According to SCAN+rVV10, Th2NSbO (space group I-4m2) has a computed lowest direct bandgap of 0.681 eV.
According to PBEsol+DMFT, Sn$_4$Au$_2$Ni (space group C2/m) has a highest long-lived on-site d-electron moment in the paramagnetic (PM) phase of 0.033 μ_B, a largest instantaneous d-shell magnetic moment of 0.951 μ_B and an effective mass enhancement of 1.052.
According to r2SCAN meta-GGA, Ni$_2$CeAs$_2$ (space group P4/nmm) has a formation energy from the elements of -0.88 eV atom⁻¹.
At the HSE06 hybrid DFT level, a neutral rhodium monovacancy (V$_{\mathrm{Rh}}$) (11-fold site) in Rh$_6$SrSbAs$_3$ (space group P$\bar{6}$m2) (supercell of 33 atoms) shows a DOS near E$_F$ (about ±0.4 eV) of 0.360 states/eV per atom.
According to r2SCAN meta-GGA, the (101) surface of CaRuP (space group P4/nmm) (10.4 Å film) (remark: doubtful: the cells may differ in a second way, such as a distortion that only some of them made, so their differences needn't come from the stated change) has a work function of 3.33 eV.
According to HSE06 hybrid DFT, RaF2 (space group Fm-3m) has a cell volume per atom of 21.8 Å3/atom. Measurements on it find a volume of 21.65 Å³/atom (diffraction).
At the r2SCAN meta-GGA level, a neutral S vacancy (site 2 of 5) in Hf4ZrS10 (space group P-3m1) (60-atom cell) (remark: doubtful: the moment doesn't fit the electron count, so bands are partly filled on this k-mesh) shows a net spin magnetisation per cell of 1.192 μ_B and a largest atomic spin magnetic moment of 0.110 μ_B.
At the DFT (PBEsol) level, V$_3$Ti$_5$C$_2$N$_2$(010) (space group Cm) (6.8-Å-thick slab) shows a net spin moment of 0.14 μB per atom.
At the HSE12s level, a (0001) film of TiGe2 (about 11 Å thick, with Ta for the outermost Ti) shows a DOS near E$_F$ (about ±0.2 eV) of 0.568 states/eV per atom.
At the r2SCAN+rVV10 level, a neutral hafnium monovacancy (V$_{\mathrm{Hf}}$) (site 2 of 4) in ordered Hf$_{0.8}$Zr$_{0.2}$SeTe (space group P3m1) (supercell of 45 atoms) shows a DOS near E$_F$ (about ±0.4 eV) of 0.184 states/eV per atom.
According to DFT (PBEsol), a neutral indium monovacancy (V$_{\mathrm{In}}$) (next to 1 In, 2 S and 1 Se) in a sheet of ordered InSe$_{0.5}$S$_{0.5}$ (supercell of 32 atoms) (remark: doubtful) has a work function of 6.02 eV.
According to HSE06 hybrid DFT, Sb substituting for S in β-HgS (space group F-43m) (1 in 16) has a ΔE$_{sub}$ of 1.86 eV.
According to r2SCAN meta-GGA, sulfur on the nitrogen site (S$_{\mathrm{N}}$) in Mn$_6$CN$_2$ (space group P$\bar{3}$1m) (1 of 6 replaced) has a ΔE$_{sub}$ of 1.19 eV.
According to PBEsol+D3(BJ), a neutral lithium-on-zinc antisite defect (Li$_{\mathrm{Zn}}$) in ZnLi$_4$N$_2$ (space group R$\bar{3}$m) (supercell of 28 atoms) has a computed widest gap in the density of states around E$_F$ of 1.153 eV and a computed energy gap between occupied and unoccupied states of 0.000 eV.
At the r2SCAN meta-GGA level, Ti substituting for Mn in Mn2Pd6Sn (space group P-1) (1 in 8) shows a DOS near E$_F$ (about ±0.4 eV) of 0.455 states/eV per atom, a DOS spin polarization near E$_F$ of -0.97 %, a net spin magnetisation per cell of 4.302 μ_B and a largest atomic spin magnetic moment of 4.085 μ_B.
At the DFT (PBEsol) level, the (110) surface of CaCuBi (space group F-43m) (11.6 Å film) shows a DOS near E$_F$ (about ±0.2 eV) of 0.106 states/eV per atom.
At the SG4 level, the (110) surface of Y3PdZn2 (space group P4/mmm) (9.9 Å film) shows a DOS near E$_F$ (about ±0.2 eV) of 0.855 states/eV per atom.
At the DFT-LDA level, Zr3TiS8 (space group R-3m) shows a computed band gap of 0.37 eV.
At the PET-OMat-S+D3(BJ) (machine-learned potential) level, Cu2ZrSe3 (space group P21/m) shows a VRH shear modulus G of 22.78 GPa, a Young's modulus (Voigt–Reuss–Hill average) of 57.85 GPa, a maximum zone-centre vibrational frequency of the computational cell of 282.1 cm^-1 and a Hill-averaged Poisson ratio of 0.270.
According to DFT (PBEsol), the (100) surface of La2AgGa2 (space group P4/mbm) (10.6 Å film) has a DOS near E$_F$ (about ±0.2 eV) of 0.924 states/eV per atom.
According to r2SCAN meta-GGA, a (110)-oriented slab of RhMnTiGe (~13 Å thick, outermost Ge replaced by Pb) (remark: doubtful: the cells may be in different spin or electronic states, so their differences needn't come from the stated change) has a DOS near E$_F$ (about ±0.2 eV) of 0.419 states/eV per atom, a DOS spin polarization near E$_F$ of 26.81 % and a largest atomic spin magnetic moment of 3.655 μ_B.
At the DFT (PBEsol) level, a neutral vanadium monovacancy (v$_{\mathrm{V}}$) in Zn$_6$CuV (space group P4/mmm) (supercell of 32 atoms) shows a DOS near E$_F$ (about ±0.4 eV) of 0.398 states/eV per atom, a DOS spin polarization near E$_F$ of 8.17 %, a net spin magnetisation per cell of 1.256 μ_B and a largest atomic spin magnetic moment of 0.625 μ_B.
At the r2SCAN meta-GGA level, Ba3Sr3ZrO8 (space group C2/m) (remark: doubtful: two programs disagree under PBEsol) shows an E$_{mix}$ (ref. Sr$_6$ZrO$_8$ and Ba$_6$ZrO$_8$, both Fm$\bar{3}$m) of 28.61 meV per atom.
At the r2SCAN meta-GGA level, Pt$_4$CoFe$_3$(110) (space group P4/mmm) (7.6-Å-thick slab) shows a DOS near E$_F$ (about ±0.2 eV) of 0.832 states/eV per atom, a DOS spin polarization near E$_F$ of -59.27 % and a largest atomic spin magnetic moment of 3.465 μ_B.